DFT results

According to DFT (PBE), the neutral Ga vacancy (V_Ga) (site 2 of 2) in ordered Ga0.5Al0.5N in #156 (32-atom cell) (remark: doubtful: the moment doesn't fit the electron count, so bands are partly filled on this k-mesh) has a net spin moment of the cell of 1.723 μB and a largest spin moment on one atom of 0.395 μB. According to DFT (PBE), beta-ZrSi in #63 has an energy of formation of -0.9 eV per atom. In experiments on ZrSi (phase not stated), the formation enthalpy is -35.5 kcal/mol (298 K). According to r2SCAN+D4, the neutral Al vacancy (V_Al) in cubic AlSb (32-atom cell) (remark: doubtful: the moment doesn't fit the electron count, so bands are partly filled on this k-mesh) has a net spin moment of the cell of 0.693 μB and a largest spin moment on one atom of 0.025 μB. At the r2SCAN meta-GGA level, a neutral Pd-on-Se antisite defect (Pd_Se) in PdSe2 in #205 (24-atom cell) shows a density of states within about 0.4 eV of the Fermi level of 0.574 states/eV per atom. At the DFT (PBEsol) level, InGaAl2N4 in P-42m shows a lattice constant a of 4.562 Å and a lattice constant c of 4.546 Å. At the r2SCAN+D3(BJ) level, a (11-20)-oriented surface of ordered Mg0.2Cd0.8Se in #160 (4.4 Å film) shows an ionization potential of 6.1 eV. According to HSE06@PBE, a (11-20)-oriented surface of ordered Cd0.5Zn0.5S in #160 (5.9 Å film) has an ionization potential of 6.7 eV. According to DFT-LDA, a (10-10)-oriented surface of IrPt in #166 (4.7 Å film) has a work function of 6.0 eV. At the DFT (PBEsol) level, the (100) surface of CuSe2 in Pnnm (10.0 Å film) shows a surface energy of 0.5 J/m². According to DFT (PBEsol), a two-dimensional (2D) nanosheet of FeSe in #129 (1 layer) (remark: doubtful) has a work function of 4.4 eV. In experiments on FeSe (P4/nmm), the work function is 5.05 eV (on the (001) face, by laser photoemission, on a cleaved crystal). According to DFT (PBE), CuPt-ordered Ga2PAs in R3m has an energy of formation of -0.4 eV per atom. At the DFT (PBEsol) level, a (010)-oriented surface of Ge2Sb2Te5 in #8 (6.0 Å film) shows an electron affinity of 3.9 eV. According to PET-MAD-S 1.6 (machine-learned potential), ordered Sn0.25Si0.75C in #160 has a volume of 12 Å³ per atom. At the DFT (PBEsol) level, N substituting for O (4-fold site) in Sr2HfRuO6 in I4/m (16.7% N) shows a density of states within about 0.4 eV of the Fermi level of 0.421 states/eV per atom, a spin polarisation near the Fermi level of 10.24 %, a net spin moment of the cell of 1.39 μB and a largest spin moment on one atom of 0.767 μB. At the rev-vdW-DF2 level, a sheet of SnSb2Te4 in R-3m (1 layer) shows an electron affinity of 4.5 eV. At the rev-vdW-DF2 level, a Bi-on-Te substitution (Bi_Te) (next to 3 Sb) in GeSb2Te4 in #160 (1 in 16) shows a lattice constant a of 4.264 Å, a lattice constant c of 41.37 Å, a mean distance from the doped site to its 3 nearest neighbours of 3.034 Å and a change in volume per atom of -0.448 %. According to PBEsol+D3(BJ), Ca2MgPbGe2 in #115 has a volume of 26 Å³ per atom. At the HSE03 level, a two-dimensional (2D) nanosheet of Tl2O in #166 (4 layers) shows a calculated smallest direct gap of 1.112 eV. According to r2SCAN meta-GGA, CuNiCo4S8 in #216 has a density of states within about 0.4 eV of the Fermi level of 0.499 states/eV per atom and an energy of mixing from CuCo2S4 and NiCo2S4 in the Fd-3m structure of 4.215 meV/atom. At the HSE03 level, ordered Ge0.5Sn0.5O2 in #65 shows a calculated widest gap near the Fermi level of 2.725 eV and a calculated gap between filled and empty levels of 2.725 eV. According to HSE06@PBE, the (100) surface of MgTaNbO6 in P-421m (7.1 Å film) has an electron affinity of 4.3 eV. According to PBE+D3(BJ), a sheet of BiSbSTe2 in R3m (2 layers) (remark: doubtful) has an ionization potential of 4.3 eV. According to DFT (PBEsol), HfVO4 in #22 has a largest spin moment on one atom of 0.994 μB. According to DFT (PBEsol), the (010) surface of BaSrCuO3 in Imm2 (8.1 Å film) has a mean distance to the nearest neighbour of 2.111 Å, a distance between the film's outermost nuclei of 6.404 Å and a shortest distance between two atoms of 1.874 Å. According to HSE06@PBE, MgZn5S2Se3Te in #6 has a calculated band gap of 1.7 eV. At the HSE06@PBE level, a (110)-oriented surface of KNaSe in #216 (10.3 Å film) shows a calculated smallest direct gap of 2.812 eV. According to PBE+D3(BJ), a two-dimensional (2D) nanosheet of alpha-SnO in #129 (2 layers) has an electron affinity of 3.5 eV. Experimentally, SnO (P4/nmm) has an electron affinity of 3.8 eV (printed film about 4 nm thick, UPS). At the DFT (PBEsol) level, the (110) surface of zinc-blende MgSe in F-43m (12.6 Å film) shows an ionization potential of 6.3 eV. According to PBE+D3, a (11-20)-oriented surface of Mg2AsI in #160 (4.5 Å film) has an ionization potential of 5.3 eV. At the r2SCAN+D3(BJ) level, Sc4AlInN6 in C2 shows a mean electronic relative permittivity of 8.055. At the MACE-MPA-0+D3(BJ) (machine-learned potential) level, the neutral N vacancy (V_N) (site 7 of 8) in SnGeSi4N8 in #6 (28-atom cell, from the pure elements) shows a defect formation energy of 1.2 eV. At the DFT-LDA level, a thin (100)-oriented layer of InAl6 (about 14 Å thick ({221} on the underlying cubic axes), with Zn for the outermost Al) shows a density of states within about 0.2 eV of the Fermi level of 0.403 states/eV per atom.